Simulation summary

PET-OMAD-S (machine-learned potential) run on In5AlAs4Sb2 (P3m1) finished: cell volume per atom = 29.3 Å³ per atom
PBEsol run on Mg3La3NiPd2 (P-62m) finished: cell volume per atom = 22.6 Å³ per atom
MACE-MPA-0 (machine-learned potential) run on Ti2Co2In (P4/mbm) finished: cell volume per atom = 14.7 Å³ per atom
PET-OMat-S (machine-learned potential) run on Ga2Al5As2Sb5 (R3m) finished: cell volume per atom = 28.2 Å³ per atom
rVV10 run on Fe2Ga2Te5 (P-3m1) (remark: not the ground state) finished: cell volume per atom = 27.7 Å³ per atom
MACE-MPA-0 (machine-learned potential) run on hexagonal Mn3Ge, -0.75% uniaxial strain parallel to [0001] finished: cell volume per atom = 11.8 Å³ per atom
r2SCAN run on ErAuAg4 (F-43m) (remark: not the ground state) finished: cell volume per atom = 19.2 Å³ per atom
r2SCAN run on Mg3HfTi2Ag6 (Cmmm) finished: cell volume per atom = 18.0 Å³ per atom
PBEsol run on Pb2Lu2ZnW2O12 (R-3) finished: cell volume per atom = 12.4 Å³ per atom
r2SCAN+rVV10 run on CaInI3 (R3m) finished: cell volume per atom = 46.0 Å³ per atom
GFN1-xTB (tight binding) run on Pb7Se3Te4 (R3m) finished: cell volume per atom = 28.3 Å³ per atom
r2SCAN run on Ni4Zn3 (I4/mmm) finished: cell volume per atom = 11.6 Å³ per atom
HSE06 run on simple cubic Bi (Pm-3m) finished: cell volume per atom = 33.9 Å³ per atom [measured: Bi (R-3m): volume 35.38 Å³/atom (diffraction)]
PET-OMat-S (machine-learned potential) run on Mn2FePb3 (Cmmm) finished: cell volume per atom = 20.4 Å³ per atom
r2SCAN run on Bi2GeN (P6_3/mmc) finished: cell volume per atom = 21.4 Å³ per atom
PBEsol run on Ba4Ir4Ga2SiGe (I4mm) finished: cell volume per atom = 25.3 Å³ per atom
rVV10 run on Sb2AsS2 (C2/m), +4.5% (100) biaxial strain finished: cell volume per atom = 27.2 Å³ per atom [measured: unstrained Sb2AsS2 (C2/m): volume 24.04 Å³/atom (diffraction)]
r2SCAN+D3(BJ) run on ZrSn3Se8 (P-3m1) finished: cell volume per atom = 26.2 Å³ per atom
MS2 run on In2CN2O2 (P6_3/mmc) finished: cell volume per atom = 12.5 Å³ per atom
PBEsol run on Ti2CoN2 (I4/mmm) finished: cell volume per atom = 9.7 Å³ per atom
optB86b-vdW run on vanadium phosphide (I4_1md) finished: cell volume per atom = 13.2 Å³ per atom [measured: VP (P63/mmc): volume 13.62 Å³/atom (diffraction)]
PBEsol run on tribarium silicate (I4/mcm) finished: cell volume per atom = 16.5 Å³ per atom [measured: volume 16.62 Å³/atom (diffraction)]
MACE-MPA-0 (machine-learned potential) run on In2GaAlSb4 (Amm2) finished: cell volume per atom = 32.8 Å³ per atom
PBEsol run on V6IrCo (I4/mmm) finished: cell volume per atom = 12.7 Å³ per atom
r2SCAN+D3(BJ) run on Ta8SeS3 (I4mm), at 12 GPa finished: cell volume per atom = 15.9 Å³ per atom
PET-OMat-S (machine-learned potential) run on AgRu2Al3In (Amm2), +3.6% (001) biaxial strain finished: cell volume per atom = 16.4 Å³ per atom
PET-MAD-S 1.6 (machine-learned potential) run on WRh3 (Pm-3m) finished: cell volume per atom = 14.1 Å³ per atom [measured: WRh3 (P63/mmc): volume 14.00 Å³/atom (diffraction)]
PBEsol run on Fe2PtNi9 (P4/mmm) finished: cell volume per atom = 11.0 Å³ per atom
r2SCAN run on K2Tl3 (I4/mmm) finished: cell volume per atom = 38.6 Å³ per atom
LDA run on Y4Co4Ga (C2/m) finished: cell volume per atom = 17.6 Å³ per atom
PBEsol run on SrYMg4Pt2 (Amm2), -2% uniaxial strain parallel to [100] finished: cell volume per atom = 22.3 Å³ per atom
r2SCAN run on K2ScTlCl6 (R3), R3 order with 30% unlike pairs finished: cell volume per atom = 31.1 Å³ per atom